Calculations on tetragonal Sn3ZnO4 (space group P4mm, No. 99) with PBE+D3(BJ) yield a volume per atom of 17.2 Å3/atom.
With PET-OMat-S (machine-learned potential), we obtain for hexagonal Pd2La (space group P6/mmm, No. 191) (+2% biaxial strain in the (0001) plane) a volume per atom of 23.1 Å3/atom.
Calculations on monoclinic InCu2ScO4 (space group P2/m, No. 10) (-3% uniaxial strain along [100]) with SevenNet-0 (machine-learned potential) yield a volume per atom of 13.5 Å3/atom.
Calculations on tetragonal PbAgAs (space group P42/mmc, No. 131) with SevenNet-l3i5 (machine-learned potential) yield a volume per atom of 29.1 Å3/atom.
Calculations on tetragonal Y2AsPO8 (space group I-42d, No. 122) with DFT-PBEsol yield a volume per atom of 26.2 Å3/atom.
With DFT-PBEsol, we obtain for Cd3Se2Te (space group P63mc) a volume per atom of 30.2 Å3/atom.
Calculations on CsCl-type NiSi with DFT-PBE yield a volume per atom of 11.5 Å3/atom. Experimentally, NiSi (Pnma) has a volume of 12.15 Å³/atom (diffraction).
Calculations on rhombohedral NbNa2AsO6 (space group R32, No. 155) with DFT-PBE yield a volume per atom of 15.1 Å3/atom.
Calculations on orthorhombic Ti2TaZrSi4 (space group Pmmm, No. 47) (at 2 GPa) with PET-OMat-S (machine-learned potential) yield a volume per atom of 15.6 Å3/atom.
Calculations on YVO3 (space group Imma) (+1% uniaxial strain along [010]) with DFT-PBEsol yield a volume per atom of 11.1 Å3/atom. As measured, unstrained YVO3 (Pnma) has a volume of 11.14 Å³/atom (diffraction).
With PET-OMat-S (machine-learned potential), we obtain for orthorhombic GeSi3O8 (space group Immm, No. 71) (+1.5% biaxial strain in the (010) plane) a volume per atom of 8.7 Å3/atom.
Calculations on hexagonal In3Ag (space group P63/mmc, No. 194) with DFT (r2SCAN) yield a volume per atom of 26.9 Å3/atom.
With DFT-PBEsol, we obtain for tetragonal CaF2 (space group P42/mnm, No. 136) (at 2.5 GPa) a volume per atom of 15.2 Å3/atom. Measurements on CaF2 (Fm-3m) at ambient pressure find a volume of 13.50 Å³/atom (100 K, diffraction).
With DFT-PBEsol, we obtain for In3Ga2Al2As7 (space group R3m) (+1% biaxial strain in the (0001) plane) a volume per atom of 25.4 Å3/atom.
Calculations on Na2Mg2CS (space group P4mm) with DFT (LDA) yield a volume per atom of 17.6 Å3/atom.
Calculations on hexagonal BiWI (space group P-6m2, No. 187) with rev-vdW-DF2 yield a volume per atom of 25.5 Å3/atom.
Calculations on Ba2AgSb (space group Fm-3m) with PBE+D3(BJ) yield a volume per atom of 34.9 Å3/atom.
Calculations on rhombohedral B2NSb (space group R3m, No. 160) with DFT-PBE yield a volume per atom of 12.4 Å3/atom.
Calculations on Pb3S2Se (space group Immm) with DFT-PBE yield a volume per atom of 28.1 Å3/atom.
Calculations on tetragonal Ru2MoTi (space group P4/mmm, No. 123) with DFT-PBE yield a volume per atom of 14.7 Å3/atom.
With DFT-PBEsol, we obtain for rhombohedral Al2In3Sc2N7 (space group R3m, No. 160) (+1% uniaxial strain along [0001]) a volume per atom of 11.0 Å3/atom.
Calculations on tetragonal PdCs2F4 (space group I4/mmm, No. 139) with MACE-MPA-0 (machine-learned potential) yield a volume per atom of 21.2 Å3/atom.
With DFT (LDA), we obtain for monoclinic W3NbS7Se (space group Pm, No. 6) a volume per atom of 17.4 Å3/atom.
Calculations on cubic NbTaCs2S6 (space group Fm-3m, No. 225) with DFT-PBE yield a volume per atom of 24.0 Å3/atom.
With SevenNet-l3i5 (machine-learned potential), we obtain for NiAsO3 (space group R3c) (remark: not the ground state) a volume per atom of 11.1 Å3/atom.
With MACE-MPA-0 (machine-learned potential), we obtain for orthorhombic NiGe (+1% biaxial strain in the (001) plane) a volume per atom of 13.8 Å3/atom. Measurements on unstrained NiGe (Pnma) find a volume of 13.40 Å³/atom (diffraction).
Calculations on triclinic MgH2MoO5 (space group P-1, No. 2) with MACE-MPA-0+D3(BJ) (machine-learned potential) yield a volume per atom of 12.1 Å3/atom. Experiment gives MgH2MoO5 (P-1) a volume of 11.79 Å³/atom (diffraction).
With PBE+SOC, we obtain for epsilon-FeSi (space group P213) a volume per atom of 11.0 Å3/atom.
Calculations on tetragonal SnZrBa2O6 (space group I4/m, No. 87) with rigid-ion Morse (force field) yield a volume per atom of 14.4 Å3/atom.
With PET-OMat-S+D3(BJ) (machine-learned potential), we obtain for γ-GaSe (-3% biaxial strain in the (0001) plane) a volume per atom of 23.4 Å3/atom. When unstrained GaSe (P63/mmc) is measured, the volume is 24.24 Å³/atom (diffraction).
With DFT-PBEsol, we obtain for GeSnPCl (space group R3m) a volume per atom of 22.6 Å3/atom.
With rev-vdW-DF2, we obtain for tetragonal SnNbPb2O6 (space group P4/mmm, No. 123) (at 12 GPa) a volume per atom of 13.2 Å3/atom.